Calculated properties

Within DFT-PBEsol, orthorhombic Pt5NiGe3Si (#38) is found to have an atomic volume of 15.2 Å³/atom.
Within DFT-PBE, monoclinic TiSi2O6 (#5) (ε_[010] = -2.4%, uniaxial) is found to have an atomic volume of 15.0 Å³/atom.
Cs4NaLiSb2Cl12 (I4/mmm) (-1% uniaxial strain along [001]) was studied in PET-OMat-S+D3(BJ) (machine-learned potential), where its atomic volume equals 30.3 Å³/atom.
trigonal PbSi2C3 (#156) was studied in DFT-PBE, where its atomic volume equals 13.1 Å³/atom.
Li2IrGa (F-43m) was studied in DFT-PBE, where its atomic volume equals 13.4 Å³/atom. When Li2IrGa (Fm-3m) is measured, the volume is 13.77 Å³/atom (diffraction).
cubic Sr2CuWO6 (#225) was studied in DFT-PBEsol, where its atomic volume equals 12.3 Å³/atom. In the lab, Sr2CuWO6 (I4/m) shows a volume of 12.32 Å³/atom (diffraction).
tetragonal ReMoO6 (#123) ((001) plane strained biaxially by +1%) was studied in CHGNet 0.3.0 (machine-learned potential), where its atomic volume equals 14.2 Å³/atom.
monoclinic Li2CSe3 (#12) was studied in DFT-PBE, where its atomic volume equals 23.5 Å³/atom.
KTaO3 (Pm-3m) was studied in DFT-r2SCAN, where its atomic volume equals 12.7 Å³/atom. As measured, it has a volume of 12.69 Å³/atom (298 K, diffraction).
Within DFT (LDA), cubic HfSi (#225) is found to have an atomic volume of 18.1 Å³/atom. As measured, HfSi (Pnma) has a volume of 16.97 Å³/atom (diffraction).
Rh was studied in LAK, where its atomic volume equals 14.5 Å³/atom. Measurements on it find a volume of 13.75 Å³/atom (diffraction).
orthorhombic SnGe7 (#38) (ε_[100] = +1%, uniaxial) was studied in GFN1-xTB (tight binding), where its atomic volume equals 25.3 Å³/atom.